Simulation summary

| Formula | Symmetry | Functional | Remark | Magnetic moment [μ_B/atom] | lab value |
|---|---|---|---|---|---|
| TaBe2 | P6/mmm | DFT (r2SCAN) | - | 0.00 | - |
| NaYHf2O6 | Imm2 | DFT (r2SCAN) | - | 0.00 | - |
| Lu2MgS4 thiospinel | - | hybrid DFT (HSE06) | - | 0.00 | - |
| Ce3SiCl3 | Pm-3m | DFT (r2SCAN) | - | 0.17 | - |
| Gd3Ni2 | R-3 | DFT (r2SCAN) | the magnetic order is undecided | 4.63 | Gd3Ni2 (C2/m): net moment = 4.2 μB/atom (at 5 K, by magnetisation, on a polycrystal) |
| CrFeCoSi | F-43m | DFT-PBE | - | 0.75 | CrFeCoSi (alloy, Fm-3m): saturation moment per atom = 0.705 μB (saturation magnetization) |
| La3CrN5 | I4/mcm | DFT (r2SCAN) | - | 0.00 | - |
| Cs2Pd3Se5 | R-3m | HSEsol | - | 0.00 | - |
| ClO2F3 | Pnma | DFT (r2SCAN) | - | 0.00 | - |
| CoBe3 | Pm-3m | DFT (r2SCAN) | - | 0.00 | - |
| BaCd2Sb2 | P-3m1 | r2SCAN+rVV10 | - | 0.00 | - |
| monoclinic perovskite BiMnO3 | C2/c | hybrid DFT (HSE06) | - | 0.00 | saturation moment per atom = 0.72 μB (monoclinic perovskite) |
| TmTe3 | Cmcm | DFT-PBE | 4f moments left out | 0.00 | - |
| Na5OsO6 | C2/m | DFT (r2SCAN) | - | 0.08 | - |
| LaNi2Ge2 | I4/mmm | DFT (r2SCAN) | - | 0.00 | - |
| MgMnNiGa | F-43m | DFT (r2SCAN) | - | 1.04 | - |
| LaPtIn | P-62m | DFT (r2SCAN) | - | 0.00 | - |
| Re3MnC | P3m1 | DFT (r2SCAN) | - | 0.00 | - |
| Li2MnCrO4 | C2/c | PBE+U | - | 0.00 | - |
| BaSr2SnSe4 | Cm | DFT (r2SCAN) | - | 0.00 | - |
| SmRu | Pm-3m | DFT-PBE | 4f moments left out | 0.00 | - |
| Ti2NiSb6 | I4/m | DFT (r2SCAN) | - | 0.07 | - |
| Cs2Se | P4/mmm | rev-vdW-DF2 | - | 0.00 | - |
| FeVO(PO4) | C2/c | PBE+U | - | 0.00 | - |